Computed values

NbRhGe (space group F-43m) / RS-DDH / calculated smallest direct gap: 1.272 eV
orthorhombic LuAlTa2O8 (space group Imm2, orthorhombic) / r²SCAN (remark: without LO-TO splitting) / highest Γ-point phonon frequency: 864 cm^-1
LaYO3 (space group P-3m1), +2% uniaxial strain along [0001], other dimensions held / r²SCAN / energy difference ΔE with respect to the unstrained lattice: 2.562 meV/atom / uniaxial stress (+ tensile, − compressive): 3.001 GPa
cubic ZrRhBi (space group F-43m, cubic), +2% equibiaxial strain in (001), other strain components zero / GGA-PBEsol / energy difference ΔE with respect to the unstrained lattice: 15.80 meV/atom / average of the two in-plane principal stresses (tension taken as positive): 5.627 GPa
CrB-type ScSi, under 5 GPa pressure / HSEsol / min. optical phonon freq. at Γ (imag. as negative): 205.7 cm^-1
tetragonal RhIn6 (space group P4/mmm, tetragonal) / GGA-PBEsol / B0: 60 GPa
Ba3Lu4O9 (space group R32), -1% biaxial strain in the (0001) plane / r²SCAN / energy difference ΔE with respect to the unstrained lattice: 2.756 meV/atom / average of the two in-plane principal stresses (tension taken as positive): -2.722 GPa
MgZnIn4O8 (space group F-43m) / GGA-PBEsol / min. optical phonon freq. at Γ (imag. as negative): 78.97 cm^-1 / direction-averaged optical dielectric constant: 4.431 / average lattice thermal conductivity at 300 K: 16.85 W m⁻¹ K⁻¹ / isotopically pure lattice thermal conductivity κ_pure at 300 K, averaged over x, y and z: 16.95 W m⁻¹ K⁻¹ / direction-averaged n(0): 2.105 / linear birefringence (e-ray index minus o-ray index): 0.000
trigonal CdZnSeTe (space group P3m1, trigonal), -4.5% biaxial strain parallel to (0001) / r²SCAN / energy difference ΔE with respect to the unstrained lattice: 34.55 meV/atom / average of the two in-plane principal stresses (tension taken as positive): -4.530 GPa
CaMg2Te3 (space group Immm) / MS-B86bl / volume per atom: 29.1 Å^3/atom
hexagonal CuIn (space group P63/mmc, hexagonal), +3% strain along [1-100], no Poisson relaxation / LDA (remark: without LO-TO splitting) / highest Γ-point phonon frequency: 258 cm^-1
monoclinic CoInO4 (space group P21/c, monoclinic) / HSE06 / magnetic moment per atom: 0.33 Bohr magnetons per atom
tetragonal ScSb2O4Cl (space group P4/mmm, tetragonal) / GGA-PBEsol (remark: without LO-TO splitting) / highest Γ-point phonon frequency: 578 cm^-1
tetragonal Ag2NiAl3 (space group P4/mmm, tetragonal), at the lattice parameters of Rh2NiAl3 / HSE06 / calculated Eg: 0.00 eV
orthorhombic ordered Mo0.25W0.75 (space group Immm, orthorhombic), +1% biaxial strain parallel to (010) / EAM (force field) / min. optical phonon freq. at Γ (imag. as negative): 130.6 cm^-1
rhombohedral Sb3Se2 (space group R-3m, rhombohedral) / LDA / E_f: -0.12 eV atom⁻¹
MgPb3S3Se (space group R3m) / BEEF-vdW / volume per atom: 26.0 Å^3/atom
triclinic Ca2Sn3Al (space group P1, triclinic) / HSE06 / D(E) averaged from about 0.4 eV below to about 0.4 eV above EF: 0.391 states/eV per atom
orthorhombic SnSi2 (space group Imma, orthorhombic), -1.5% biaxial strain parallel to (001) / r²SCAN / unit-cell parameter a: 3.995 Å / lattice parameter b: 12.16 Å / unit-cell parameter c: 5.897 Å / mass per unit volume: 4.056 g/cc / mean nearest-neighbour distance: 2.424 Å / min. Sn–1NN distance: 2.580 Å
orthorhombic In2BP3 (space group Imm2, orthorhombic) / GGA-PBEsol / mass per unit volume: 4.652 g/cc / mean nearest-neighbour distance: 2.173 Å / unit-cell parameter a: 3.741 Å / lattice parameter b: 11.43 Å / unit-cell parameter c: 5.566 Å / average In-site bond length (4 nearest neighbors): 2.519 Å
monoclinic Sr2Hg4AlInSi2 (space group C2, monoclinic) / r²SCAN (remark: without LO-TO splitting) / highest Γ-point phonon frequency: 311 cm^-1
cubic Sc2NiAg (space group Fm-3m, cubic) / r²SCAN / volume per atom: 17.8 Å^3/atom
trigonal MoNb3C2N2 (space group P3m1, trigonal) / r²SCAN / D(E) averaged from about 0.2 eV below to about 0.2 eV above EF: 0.276 states/eV per atom
wurtzite InAs, uniaxial strain ε = +0.8% along [0001] / rev-vdW-DF2 / volume per atom: 29.8 Å^3/atom [experimental value: unstrained InAs (F-43m): volume = 27.79 Å³/atom (diffraction)]
tetragonal MgCuZn2 (space group P4/mmm, tetragonal) / HSE03 / D(E) averaged from about 0.2 eV below to about 0.2 eV above EF: 0.217 states/eV per atom / average Fermi velocity: 11.38 10⁵ m/s
rhombohedral CsRbSn2O3 (space group R-3m, rhombohedral), under 1.5 GPa pressure / SevenNet-l3i5 (machine-learned potential) / volume per atom: 24.6 Å^3/atom
cubic IrAgCuAl (space group F-43m, cubic) / PET-OMat-S (machine-learned potential) / volume per atom: 14.3 Å^3/atom
cubic ordered InAs0.25P0.75 (space group Pm-3m, cubic) / r²SCAN / mass per unit volume: 6.106 g/cc / mean nearest-neighbour distance: 2.773 Å / unit-cell parameter a: 5.545 Å / avg. distance from P to its 6 NNs: 2.773 Å / avg. distance from As to its 6 NNs: 2.773 Å
AgPN2 (space group I-42d) / HSE12s / calculated Eg: 3.59 eV
tetragonal CaLaRu2Sn2 (space group P4mm, tetragonal), +1.5% biaxial strain parallel to (001) / r²SCAN (remark: without LO-TO splitting) / highest Γ-point phonon frequency: 204 cm^-1
trigonal BeZn2SeS2 (space group P3m1, trigonal) / PET-OMat-S (machine-learned potential) / volume per atom: 19.4 Å^3/atom
La4As3Sb (space group Cmmm) / GGA-PBEsol (remark: without LO-TO splitting) / highest Γ-point phonon frequency: 161 cm^-1